At the r2SCAN meta-GGA level, Fe2Ni6Rh in C2/m shows a bulk modulus K of 215 GPa.

According to r2SCAN meta-GGA, Al₄Au₃Ca₂Si₂ in Cmmm, orthorhombic has a bulk modulus K of 93 GPa.

According to r2SCAN meta-GGA, cryolite-type GaNa₃F₆ has a bulk modulus K of 55 GPa.

According to r²SCAN+rVV10, AuSb₂F₁₂ in P1̄, triclinic has a bulk modulus K of 21 GPa.

At the r2SCAN meta-GGA level, AlGa₂Ir₂CoTi₃ in Amm2, orthorhombic shows a bulk modulus K of 188 GPa.

At the r2SCAN meta-GGA level, Ca5Al5Sn in P-6m2 shows a bulk modulus K of 46 GPa.

According to r²SCAN+rVV10, SnCd₂GeAs₄ in I4̄2m, tetragonal has a bulk modulus K of 60 GPa.

According to r2SCAN meta-GGA, NiLa₆Ge₂S₁₄ in P3, trigonal has a bulk modulus K of 63 GPa.

At the r2SCAN meta-GGA level, Al₅Pt₁₁ in P2/m, monoclinic shows a bulk modulus K of 232 GPa.

At the r2SCAN meta-GGA level, Si in P2₁/m, monoclinic shows a bulk modulus K of 92 GPa. Experiment gives Si (diamond, Fd-3m) a bulk modulus of 98 GPa.

According to r2SCAN meta-GGA, W₃TaB₄ in Pmm2, orthorhombic has a bulk modulus K of 344 GPa. In experiments on Ta0.25W0.75B (alloy, Cmcm), the bulk modulus is 340 GPa (radial X-ray diffraction in a diamond-anvil cell).

According to r²SCAN+U, TiSc₂MnO₆ in R3, rhombohedral has a bulk modulus K of 178 GPa.

At the r2SCAN meta-GGA level, Zn₄ScY₅ in Pmmm, orthorhombic shows a bulk modulus K of 59 GPa.

At the r2SCAN meta-GGA level, AuZr in P4/nmm, tetragonal shows a bulk modulus K of 137 GPa.

At the r2SCAN meta-GGA level, hexagonal FeMnP shows a bulk modulus K of 189 GPa.

According to r²SCAN+U, ZrMn₂Ba₃O₉ in P6₃/mmc, hexagonal has a bulk modulus K of 145 GPa.

According to r²SCAN+U, MoLiP₂O₇ in P2₁, monoclinic has a bulk modulus K of 67 GPa.

According to r²SCAN+U, Co7Sb2O12 in C2 has a bulk modulus K of 158 GPa.

At the r²SCAN+rVV10 level, SnCdCuAgSe₄ in I4̄, tetragonal shows a bulk modulus K of 58 GPa.

According to r2SCAN meta-GGA, La2YAl in P4/mmm has a bulk modulus K of 42 GPa.

According to r2SCAN meta-GGA, Ni₂Zr₂Sc in P4/mbm, tetragonal has a bulk modulus K of 121 GPa.

At the r2SCAN meta-GGA level, RhNi₂Mg₂Sc₅ in P4/mbm, tetragonal shows a bulk modulus K of 85 GPa.

According to r2SCAN meta-GGA, Ni₂Co₃ in R3̄m, rhombohedral has a bulk modulus K of 224 GPa.

At the r2SCAN meta-GGA level, TlSc₃B in Pm3̄m, cubic shows a bulk modulus K of 82 GPa.

According to r2SCAN meta-GGA, Ti4MnN2 in Cmcm has a bulk modulus K of 174 GPa.

At the r2SCAN meta-GGA level, FeAg₂GeS₄ in I4̄, tetragonal shows a bulk modulus K of 65 GPa.

According to r2SCAN meta-GGA, Mg3Pd in P63cm has a bulk modulus K of 64 GPa.

According to r2SCAN meta-GGA, Er2Ni2Ga in Immm has a bulk modulus K of 105 GPa.

According to r²SCAN+rVV10, CH₄O₇P₂Pu in P1̄, triclinic has a bulk modulus K of 59 GPa.

According to r2SCAN meta-GGA, ordered CaIn₀.₂₅Ga₀.₇₅ in Pmm2, orthorhombic has a bulk modulus K of 38 GPa.

According to r2SCAN meta-GGA, Re₂Hf in P6₃/mmc, hexagonal has a bulk modulus K of 276 GPa.

According to r2SCAN meta-GGA, VK₃O₃S in P2₁/m, monoclinic has a bulk modulus K of 25 GPa.